{"compound": "Ba2WO5", "space_group": "Pnma", "system": "S substituting for O (site 3 of 4), 1 in 20", "method": "B1WC", "calculated widest gap near the Fermi level [eV]": 3.181, "calculated gap between filled and empty levels [eV]": 3.181, "observed": "undoped Ba2WO5 (Pnma): band gap = 3.9 eV (powder, UV-vis diffuse reflectance)"}
{"compound": "Na2NiVF7", "space_group": "Imma", "method": "hybrid DFT (HSE06)", "remark": "not the ground state; doubtful", "calculated widest gap near the Fermi level [eV]": 3.459}
{"compound": "wurtz-stannite Ag2CdSiS4", "system": "Zn_Ag, 1 in 8", "method": "DFT-PBEsol", "calculated widest gap near the Fermi level [eV]": 0.909, "calculated gap between filled and empty levels [eV]": 0.000, "observed": "undoped Ag2CdSiS4 (Pmn21): band gap = 2.56 eV (powder, diffuse reflectance)"}
{"compound": "KNa2PO3S", "space_group": "Cm, No. 8", "system": "neutral V_P, 32-atom cell", "method": "DD-r²SCANH", "calculated widest gap near the Fermi level [eV]": 4.243, "calculated gap between filled and empty levels [eV]": 2.285, "net spin moment of the cell [μB]": 1, "largest spin moment on one atom [μB]": 0.029}
{"compound": "21R-carborundum", "system": "Br_C (site 1 of 7), 3.57% Br", "method": "hybrid DFT (HSE06)", "calculated widest gap near the Fermi level [eV]": 1.297, "calculated gap between filled and empty levels [eV]": 0.000, "observed": "undoped SiC (21R, R3m): band gap = 2.86 eV (exciton energy gap, at 4.2 or 6 K)"}
{"compound": "Fe-langasite Sr3Fe3Si2NbO14", "system": "In_Si, 1 in 6", "method": "r²SCAN+rVV10", "remark": "not the ground state", "calculated widest gap near the Fermi level [eV]": 1.302, "calculated gap between filled and empty levels [eV]": 0.000}
{"compound": "MnSe2O5", "space_group": "C2/c", "system": "neutral Se interstitial, 32-atom cell", "method": "DFT-PBEsol", "calculated widest gap near the Fermi level [eV]": 0.415, "calculated gap between filled and empty levels [eV]": 0.415}
{"compound": "K3Ta2NbO9", "space_group": "Cmmm, No. 65", "method": "GW (G0W0 from r²SCAN)", "calculated widest gap near the Fermi level [eV]": 3.136, "calculated gap between filled and empty levels [eV]": 3.136}